Calculated properties

1. CaGaIrZn in R3m, No. 160: HSE06 DOS near E_F (about ±0.2 eV) 0.463 states/eV per atom, Fermi-surface average of v_F 5.537 10⁵ m/s
2. AuInPd4 in C2/m, No. 12: r²SCAN+SOC DOS near E_F (about ±0.2 eV) 0.415 states/eV per atom
3. Al2In2O8Sn in C2/m, No. 12: MS0 (remark: doubtful: it includes the strain energy of another functional's geometry) ΔE_f -2.33 eV per atom
4. CsFH in C2/m, No. 12, +0.75% uniaxial strain along [100]: PBEsol maximum first-shell bond length around hydrogen 0.773 Å, average lateral strain -0.137 %
5. PtS2SeSnTe in C2/m, No. 12, +2.4% uniaxial strain along [010]: r²SCAN+D3(BJ) lowest zone-center optical phonon frequency (negative if imaginary) 68.90 cm^-1
6. Al2F7K in Cmmm, No. 65: r2SCAN (remark: doubtful) harmonic mean of the directional hole effective masses 3.874 m₀
7. SrZn2Cl5F in Cm: SevenNet-0+D3(BJ) (machine-learned potential) ΔE_f -1.84 eV per atom
8. ordered Mg2Sn0.5Ge0.5O4 in F-43m, No. 216: PBEsol bulk modulus K 155 GPa
9. AgF6GaSn in P312, No. 149: PBEsol cell volume per atom 15.1 Å^3/atom
10. HfSb2 in P4/nmm: HSE06 ΔE_f -0.45 eV per atom
11. HfIn2O6Zn in R3, No. 146, on the lattice of ZnIn2GeO6: r2SCAN lowest zone-center optical phonon frequency (negative if imaginary) 130.4 cm^-1, one-third of the trace of the high-frequency dielectric tensor 4.272, polarization-averaged long-wavelength refractive index 2.067, birefringence n_∥ − n_⊥ relative to the optic axis -0.077
12. cubic perovskite CsYbCl3 in Pm-3m, +2.4% uniaxial strain along [110], other dimensions held: HSE06 calculated E_g^dir 3.109 eV
13. ordered Ta0.5Nb0.5Bi in Pmm2, No. 25, -2% biaxial strain in the (010) plane: PET-MAD-S 1.6 (machine-learned potential) (remark: without LO-TO splitting) top zone-centre optical mode 236 cm^-1
14. AlNb6Pt in Pm-3, No. 200: r2SCAN DOS near E_F (about ±0.2 eV) 1.391 states/eV per atom
15. Sn2YZn in P4/mmm, No. 123: HSEsol (remark: doubtful: the k-mesh, or the interpolation on it, may be too coarse) DOS near E_F (about ±0.2 eV) 0.481 states/eV per atom, Fermi-surface average of v_F 6.229 10⁵ m/s
16. Rb2LiMoF6 in Fm-3m, on the lattice of K2LiMoF6: HSE06 largest local magnetic moment (spin contribution) 1.969 μB
17. MnO6Pd2Pt in Cmmm, No. 65, +0.75% biaxial strain in the (001) plane: PBEsol (remark: doubtful) cell volume per atom 11.1 Å^3/atom
18. Al3AsNP in Imm2, No. 44, at 10 GPa: r2SCAN cell parameter a 3.607 Å, unit cell dimension b 3.610 Å, cell parameter along the c axis 14.50 Å, theoretical density 3.533 g/cm³, mean nearest-neighbour distance 2.124 Å, minimum first-shell distance around As 2.323 Å
19. LiMgTlO3 in Imm2: PBEsol average electron effective mass 0.23 m₀
20. AgPd4SnZn2 in P4/mmm, No. 123: r²SCAN+SOC ΔE_f -0.41 eV per atom
21. Cu3LiTe4Ti in P-43m, No. 215, +1.5% biaxial strain in the (111) plane: HSEsol+SOC cell volume per atom 24.8 Å^3/atom
22. ordered MgZnSn0.5Si0.5O4 in C2/m, No. 12: HSE12 (remark: doubtful) harmonic mean of the directional hole effective masses 1.440 m₀
23. Pt2Co3 in R-3m: PBEsol ΔE_f 0.01 eV per atom
24. Ni2PdSn4 in R-3m, No. 166, at 4 GPa: PBEsol cell volume per atom 18.2 Å^3/atom
25. AuCl in I4_1/amd, No. 141, +3% biaxial strain in the (001) plane: PBEsol calculated band-gap energy 1.75 eV
26. AlNbO4 in F-43m, No. 216: LDA (remark: without LO-TO splitting) top zone-centre optical mode 1051 cm^-1
27. ZnAsP in I212121: HSE06 bulk modulus K 56 GPa
28. Ba2S4SrZn in P2/m, No. 10: HSE06 calculated band-gap energy 2.56 eV
29. Ru2VZr in P4/mmm, No. 123, on the lattice of ZrTaRu2: PBEsol (remark: doubtful) magnetic moment per atom 0.11 Bohr magnetons per atom
30. FH2Na3 in I4/mmm, No. 139: vdW-DF-cx cell volume per atom 13.9 Å^3/atom
31. Ba3In2O6 in I4/mmm, No. 139, -1% biaxial strain in the (110) plane: MACE-MPA-0 (machine-learned potential) cell volume per atom 17.9 Å^3/atom [observed: unstrained Ba3In2O6 (I4/mmm): volume 17.29 Å³/atom (diffraction)]
32. HfTi2Ru3 in P4/mmm: PBEsol C33 420.1 GPa, C44 86.51 GPa, Poisson's ratio ν_H in the Hill approximation 0.295, polycrystalline P-wave velocity 5.862 km s⁻¹, polycrystalline transverse sound velocity 3.159 km s⁻¹, Debye temperature from elastic constants 426.3 K